Calculated properties

[r2SCAN meta-GGA] Cs₄PI (space group #166): volume = 57.0 Å³ per atom
[r2SCAN+rVV10] AgYSrSe₃ (space group #63): mean electron mass = 0.70 electron masses
[optB88-vdW] Ag4Ti2SeSTe4 (space group Cm) (remark: doubtful: it includes the strain energy of another functional's geometry): energy of formation = -0.40 eV per atom
[mBEEF] InTa₃ (space group #123), +1.2% biaxial strain in the (100) plane: volume = 18.5 Å³ per atom
[PET-OMAD-S (machine-learned potential)] ZnHgCdSe₃ (space group #8): energy of formation = -0.45 eV per atom
[DFT (PBEsol)] Sn₂CuSrSi (space group #107), on the lattice of SrPtSn2Si: lowest optical phonon at the zone centre (negative if imaginary) = 81.10 cm⁻¹
[r2SCAN-L] Pt₃Nb (space group #221): density of states within about 0.4 eV of the Fermi level = 1.190 states/eV per atom
[rev-vdW-DF2] CsMgRbF₄ (space group #107): energy of formation = -3.17 eV per atom
[r2SCAN meta-GGA] GaAlIn₂S₄ (space group #8): lowest optical phonon at the zone centre (negative if imaginary) = 34.75 cm⁻¹, mean electronic relative permittivity = 7.756, long-wavelength refractive index (mean over directions) = 2.785
[DFT (PBEsol)] AlHf₂N (space group #194), on the lattice of Ti2AlN: resistivity from phonons at 300 K (in the basal plane) = 13.02 μΩ cm, resistivity from phonons at 300 K (along c) = 16.10 μΩ cm, electron-phonon coupling constant λ = 0.270, electrons' mean free path at 300 K = 10.69 nm
[r2SCAN meta-GGA] SrGeCl₆ (space group #225) (remark: without LO-TO splitting): top optical phonon = 342 cm⁻¹
[r2SCAN meta-GGA] Ag2Cu3Zn (space group P4/mmm): lowest optical phonon at the zone centre (negative if imaginary) = 77.23 cm⁻¹
[r2SCAN meta-GGA] L12 Pt₃V: net moment = 0.35 μB per atom [observed: saturation moment per atom = 0.025 μB (4.2 K, high-field magnetization to 150 kOe)]
[DFT-LDA] PtCuAl2 (space group I-4m2): density of states within about 0.2 eV of the Fermi level = 0.226 states/eV per atom, mean Fermi velocity = 8.190 10⁵ m/s
[r2SCAN meta-GGA] Al₃SrSi (space group #107): resistivity at 300 K = 19.2 μΩ cm
[r2SCAN-L] Zn₂Pt₃Mo (space group #123): density of states within about 0.2 eV of the Fermi level = 0.480 states/eV per atom